DFT results

| compound | symmetry | case | experimental value | functional | remark | mean atomic volume [Å³ per atom] |
|---|---|---|---|---|---|---|
| monoclinic TlFeSe2 | C2/m, monoclinic | -3% uniaxial strain along [010] | unstrained TlFeSe2 (C2/m): volume = 25.75 Å³/atom (diffraction) | HSE06 hybrid DFT | not the ground state; doubtful | 25.8 |
| monoclinic Ge6Si5C5 | Cm, monoclinic | at 6 GPa | - | SevenNet-0 (machine-learned potential) | - | 13.9 |
| PbZn6S7 | R3m | - | - | DFT (PBEsol) | - | 20.8 |
| MgCu2ZnO4 | C2 | - | - | r2SCAN meta-GGA | - | 10.9 |
| monoclinic LuSc2InN4 | P2/m, monoclinic | - | - | MACE-MPA-0 (machine-learned potential) | - | 12.2 |
| cubic LiBa4Bi3O12 | Im-3m, cubic | - | - | SevenNet-0 (machine-learned potential) | - | 16.1 |
| orthorhombic Hf2Ti2In2AlGa | Pmm2, orthorhombic | - | - | SevenNet-0 (machine-learned potential) | - | 18.9 |
| In2Al5P5Sb2 | R3m | -1.5% uniaxial strain along [11-20] | - | r2SCAN meta-GGA | - | 24.2 |
| Cs3TaSe4 | I-42m | - | - | HSE06 hybrid DFT | - | 51.4 |
| tetragonal Ti3Ga2 | P4/mbm, tetragonal | - | - | DFT (PBEsol) | - | 16.0 |
| wurtzite ZnSe | - | -1.5% uniaxial strain along [1-100] | unstrained ZnSe (P63mc): volume = 22.39 Å³/atom (diffraction) | r2SCAN meta-GGA | - | 22.6 |
| cubic Sr3SnS | Pm-3m, cubic | - | - | HSE06 hybrid DFT | - | 35.9 |
| trigonal HfSnSe4 | P-3m1, trigonal | -1% biaxial strain in the (0001) plane | - | rev-vdW-DF2 | - | 25.4 |
| orthorhombic PbHg3S2Se2 | Pmm2, orthorhombic | Amm2 order | - | r2SCAN meta-GGA | - | 30.1 |
| orthorhombic In4GaPSb4 | Imm2, orthorhombic | - | - | DFT-LDA | - | 30.9 |
| triclinic Co4Pt6Ni2CuAu3 | P1, triclinic | - | - | MACE-MPA-0 (machine-learned potential) | - | 14.3 |
| C4Cl4S3 | P-1 | - | volume = 21.18 Å³/atom (180 K, diffraction) | optPBE-vdW | - | 21.5 |
| monoclinic HfTiSe4 | C2/m, monoclinic | - | - | BEEF-vdW | - | 25.9 |
| triclinic Cd2Zn2Hg2S3Se3 | P1, triclinic | P1 order with 56% unlike pairs | - | MACE-MPA-0 (machine-learned potential) | - | 26.2 |
| trigonal TiPt2S2Se4 | P-3m1, trigonal | +1% biaxial strain in the (0001) plane | - | vdW-DF-cx | - | 20.8 |
| monoclinic Na2AuGaF6 | C2/m, monoclinic | +1% biaxial strain in the (100) plane | - | DFT (PBEsol) | - | 14.8 |
| BeMnS2 | I-42d | at 3 GPa | - | PET-OMat-S (machine-learned potential) | - | 17.2 |
| triclinic Al3AuO6 | P-1, triclinic | at 6 GPa | - | SevenNet-0 (machine-learned potential) | - | 10.0 |
| Sr3Au6Zn3AlGa2 | F222 | -0.5% biaxial strain in the (010) plane | - | PET-OMAD-S (machine-learned potential) | - | 20.9 |
| SiGe3N4O2 | P1 | - | - | r2SCAN meta-GGA | - | 13.3 |
| TiRu5Al4 | P4/mmm | at 2.5 GPa | - | r2SCAN meta-GGA | - | 13.4 |
| orthorhombic LiAlSe2 | Fdd2, orthorhombic | - | - | r2SCAN meta-GGA | - | 23.1 |
| tetragonal Sc4HfTaCo6 | I4/mmm, tetragonal | - | - | HSE06 hybrid DFT | - | 16.1 |
| trigonal HgAsSb | P3m1, trigonal | -1% biaxial strain in the (0001) plane | - | SevenNet-0+D3(BJ) (machine-learned potential) | - | 24.5 |
| tetragonal Hf3V2C3N2 | I4/mmm, tetragonal | - | - | MACE-MPA-0 (machine-learned potential) | - | 11.0 |
| tetragonal HfOSe | P4/nmm, tetragonal | -0.75% biaxial strain in the (110) plane | - | DFT (PBEsol) | - | 14.1 |
| GaAl2B2Sb5 | R3m | - | - | DFT (PBEsol) | - | 24.4 |